Mn2InGaO5 in P63/mmc by PBE+U → volume 13.0 Å³ per atom
rhombohedral Li8O6Zr in R-3 by DFT (PBEsol) → volume 8.8 Å³ per atom
tetragonal Ni6SbTe2 in I4mm, biaxial ε∥ = +1%, (110) plane by DFT-LDA → volume 14.6 Å³ per atom
tetragonal Ag5Cl4F in I4/mmm, biaxial ε∥ = +3%, (100) plane by GFN1-xTB (tight binding) → volume 22.5 Å³ per atom
Ag in Fm-3m by optB88-vdW → volume 18.0 Å³ per atom; vs experimental value: volume = 16.87 Å³/atom (diffraction)
tetragonal Bi2SnTe4 in I-4m2, -1% axial strain in the [001] direction by GFN1-xTB (tight binding) → volume 30.0 Å³ per atom
hexagonal GeIrPd in P63/mmc by DFT-LDA → volume 14.1 Å³ per atom
LaBiAl2O6 in I-42m, -0.75% uniaxial strain along [100] by DFT (PBEsol) → volume 10.7 Å³ per atom
cubic AlMo4S8 in F-43m, at 1.5 GPa by AM05 → volume 17.2 Å³ per atom; vs experimental value: AlMo4S8 (F-43m) at ambient pressure: volume = 17.65 Å³/atom (diffraction)
BC8 tin by GFN1-xTB (tight binding) → volume 30.0 Å³ per atom; vs experimental value: Sn (I41/amd): volume = 27.05 Å³/atom (diffraction)
orthorhombic Al2AsGaSb2 in Imm2, biaxial ε∥ = +0.5%, (001) plane by CHGNet 0.3.0 (machine-learned potential) → volume 27.6 Å³ per atom
orthorhombic CdPb3S4 in Pmmm, biaxial ε∥ = +1%, (001) plane by r2SCAN meta-GGA → volume 25.4 Å³ per atom
cubic nickel disilicide in Fm-3m by DFT (PBEsol) → volume 13.1 Å³ per atom; vs experimental value: volume = 13.17 Å³/atom (diffraction)
tetragonal Al3AsSb2 in I-4m2 by r2SCAN+D3(BJ) → volume 26.8 Å³ per atom
tetragonal BGaSb2 in P-4m2 by SevenNet-0+D3(BJ) (machine-learned potential) → volume 22.3 Å³ per atom
orthorhombic HfO8Sn3 in Cmmm by SevenNet-0 (machine-learned potential) → volume 12.6 Å³ per atom